DFT results

Ge2 N4 Si1 in #9 | DFT-PBE | average electron effective mass 0.30 m_e
Si2N2O in Cmc21, -3% biaxial strain in the (010) plane | PET-OMat-S (machine-learned potential) | frequency of the lowest Γ-point optical mode (negative values denote imaginary frequencies) 176.9 cm^-1
Cd4 S5 Zn1 in #44 | PET-MAD-S 1.6 (machine-learned potential) | ΔH_f -0.86 eV per atom
C3 Ge2 Pb1, 2D sheet, under an in-plane biaxial strain of +4.8% | DFT-r2SCAN (remark: doubtful) | E_vac − E_F 4.27 eV
Ba1 Br1 I1 in #216, 2 GPa | MACE-MPA-0+D3(BJ) (machine-learned potential) | volume 39.7 A^3/atom
Ge1 In2 O7 Sn1 in #8 | MACE-MPA-0 (machine-learned potential) | Hill shear modulus 41.17 GPa | modulus of elasticity (Hill average) 108.4 GPa | ν_H 0.316 | isotropic aggregate V_P 5.221 km s⁻¹ | v_t (polycrystal) 2.708 km s⁻¹ | Debye temperature from elastic constants 371.5 K
Hf1 Mo1 N2 in #187 | DFT-PBE | electronic DOS in a window of about ±0.2 eV centered on the Fermi energy 0.287 states/eV per atom | ⟨v_F⟩ 2.299 10⁵ m/s
Al1 Ga4 P5 in #160, +6.75% shear deformation between [11-20] and [1-100] | DFT-PBEsol | calculated minimum vertical band gap 1.418 eV
Ir1 O4 Rh1 in #65, 12 GPa | DFT-PBEsol (remark: without LO-TO splitting) | top zone-centre optical mode 808 cm^-1
Al2 Bi1 La1 O6 in #155, (0001) biaxial strain, ε = +1.5% | DFT-PBE | reciprocal of the direction-averaged inverse hole effective mass 1.736 m_e | total energy per atom referenced to zero strain 5.894 meV per atom | mean in-plane stress σ_∥ (positive = tensile) 5.867 GPa
Ag7 Au2 Sn3 in #38, +2.4% shear deformation between [010] and [100] | DFT-r2SCAN (remark: doubtful) | electronic DOS in a window of about ±0.4 eV centered on the Fermi energy 0.273 states/eV per atom
Ba1 Ca1 O6 Ti2 in #25, lattice fixed to that of BaPbTi2O6 | DFT-r2SCAN | calculated minimum vertical band gap 2.765 eV
ScFePd in Imma | DFT-PBE | electronic DOS in a window of about ±0.2 eV centered on the Fermi energy 0.907 states/eV per atom | electron spin polarization in an energy window around E_F -42.52 % | maximum local spin moment 2.420 μ_B
hexagonal BN, (0001) biaxial strain, ε = -1.2% | DFT (LDA) | average electron effective mass 0.51 m_e
CaAl2TiO6 in P4/mmm | AM05 (remark: doubtful: it includes the strain energy of another functional's geometry) | ΔH_f -2.78 eV per atom
Nb1 Te1 in #194 | MACE-MPA-0 (machine-learned potential) | volume 24.2 A^3/atom
Cr2 Hf1 N3 in #139 | DFT-r2SCAN | net spin moment 0.95 μB/atom
C2 Hf1 Si2 Sn1 in #156 | PET-MAD-S 1.6 (machine-learned potential) | second-order elastic constant C11 284.1 GPa | second-order elastic constant C12 133.1 GPa | second-order elastic constant C13 43.93 GPa | second-order elastic constant C33 306.2 GPa | second-order elastic constant C44 -1487 GPa
Mo3 S7 Se1 V1 in #8 | DFT-r2SCAN | calculated VBM–CBM gap 0.00 eV
Au2 F8 Fe1 in #14 | PBE+U | a-axis lattice constant 5.647 angstrom | b-axis lattice constant 5.833 angstrom | lattice parameter c 11.25 angstrom | lattice angle β of the conventional cell 109.7 °
Na1 O1 in #131 | DFT-PBE (remark: without LO-TO splitting) | top zone-centre optical mode 393 cm^-1; vs lab value: Na1 O1 (P-62m): highest zone-centre phonon = 794 cm⁻¹ (powder, Raman)
Mo2 W3 in #69, (100) biaxial strain, ε = -1.2% | TPSS | calculated VBM–CBM gap 0.00 eV
In1 Sb1 Te3 in #8, 1 GPa | DFT-PBE (remark: doubtful: so small a gap may close between the k-points) | calculated VBM–CBM gap 0.04 eV
Ge1 Ni2 Si1 in #4 | DFT (LDA) | volume 11.6 A^3/atom
Au1 In1 S3 in #15, (100) in-plane biaxial strain of +2.4%, no out-of-plane cell relaxation | DFT-PBE | reciprocal of the direction-averaged inverse hole effective mass 1.350 m_e | total energy per atom referenced to zero strain 5.495 meV per atom | mean in-plane stress σ_∥ (positive = tensile) 1.486 GPa
Ga1 I2 Nb1 P2 in #10 | PBE+D3(BJ) | crystal density 5.522 g/cm³ | average distance from each atom to its closest neighbor 2.563 angstrom | a-axis lattice constant 6.103 angstrom | b-axis lattice constant 3.663 angstrom | lattice parameter c 6.603 angstrom | lattice angle β of the conventional cell 103.0 °
alpha-Ti3AlC2, +2% axial strain in the [11-20] direction | PET-MAD-S 1.6 (machine-learned potential) | total energy per atom referenced to zero strain 4.499 meV per atom | tension-positive uniaxial stress 5.659 GPa
barium monoferrite (BaFe2S4), +2% axial strain in the [100] direction | PBE+U | net spin moment 0.00 μB/atom
Ba2 O6 Ti1 Zr1 in #123 | DFT-PBE (remark: doubtful: it includes the strain energy of another functional's geometry) | ΔH_f -3.17 eV per atom
In3GaN4 in P-43m, +1.2% biaxial strain in the (110) plane | PET-OMat-S+D3(BJ) (machine-learned potential) | volume 14.8 A^3/atom
As5 Ga1 In5 N1 in #8, +1.5% axial strain in the [001] direction | DFT-PBEsol | a-axis lattice constant 15.21 angstrom | b-axis lattice constant 4.120 angstrom | lattice parameter c 9.884 angstrom | crystal density 5.752 g/cm³ | average distance from each atom to its closest neighbor 2.423 angstrom | minimum first-shell distance around N 1.987 angstrom
NiAs-type SnCu in #194, 9 GPa | r2SCAN+D3(BJ) | volume 16.9 A^3/atom; vs lab value: SnCu (P63/mmc) at ambient pressure: volume = 19.33 Å³/atom (diffraction)